compound & space group & case & observed & functional & remark & result \\
\hline
In2AlGaO6 & Pm & - & - & r2SCAN & - & formation energy from the elements -2.25 eV/atom \\
InTiF4 & P-43m & (110) surface, 7.2 Å film & - & r2SCAN & - & magnetization M 0.17 μB per atom \\
HfZr2Ti2N5 & Cm & C incorporated on the N sublattice (C_{N}) (next to 1 Hf, 1 Ti and 4 Zr), site fraction 1/15 & - & r2SCAN+D3(BJ)-ATM & doubtful: it includes the strain energy of another functional's geometry & energy of substitution 1.68 eV \\
SrCaTi2O6 & Fm-3m & - & - & HSEsol & doubtful: it includes the strain energy of another functional's geometry & energy relative to the composition-weighted average of SrTiO3 and CaTiO3 in their Pm-3m forms 2.337 meV atom⁻¹ \\
CsYCdSe3 & Cmcm & Al incorporated on the Cd sublattice (Al_{Cd}), with 25% aluminum & CsYCdSe3 (Cmcm): optical gap 2.54 eV (for light along the 11.1 Å axis, at an unstated temperature, by optical absorption, on a single crystal) & r2SCAN & - & calculated largest energy gap near the Fermi level 2.635 eV; calculated HOMO-LUMO gap 0.000 eV \\
wurtzite CuCl & P63mc & (11-20) surface, 5.6 Å film & - & RPBE & - & ionization energy 5.44 eV \\
NbSi3C4 & P3m1 & - & - & revPBE & - & DOS within ~0.4 eV of EF 0.308 states/eV per atom \\
zincblende indium monophosphide & - & Cd incorporated on the In sublattice (Cd_{In}), site fraction 1/16 & - & r2SCAN & doubtful & energy of substitution 1.14 eV \\
rocksalt titanium(IV) carbide (110) & - & 4.6 Å slab & TiC (Fm-3m): mean surface energy 1.19 J/m² (face) & PBE & - & surface energy σ 3.69 J m-2 \\
Cr3Si & Pm-3n & Al substituting for Si, 1 in 8 & - & LAK & - & DOS within ~0.4 eV of EF 0.632 states/eV per atom \\
Zr2TaC2N & I4/mmm & W incorporated on the Zr sublattice (W_{Zr}), site fraction 1/10 & - & AM05 & - & DOS within ~0.4 eV of EF 0.299 states/eV per atom \\
BiSbSe3 & R3m & - & - & HSEsol & doubtful: the step to a band edge, which was taken from another method's bands, may not hold here & calculated direct band gap 0.148 eV \\
Tl2VCS (11-20) & P-6m2 & 3.5 Å slab & - & r2SCAN & - & surface energy σ 0.63 J m-2 \\
MgSbSe3 & - & sheet & - & r2SCAN & - & conduction band minimum below the vacuum level 4.93 eV \\
NbWTe4 & Cm & 2D sheet, 2-layer & - & PBE+D3(BJ) & - & cleavage energy Ecl 0.68 J m-2 \\
chalcopyrite CaGeN2 (110) & - & 7.7 Å slab & - & PBEsol & - & ionization energy 4.58 eV \\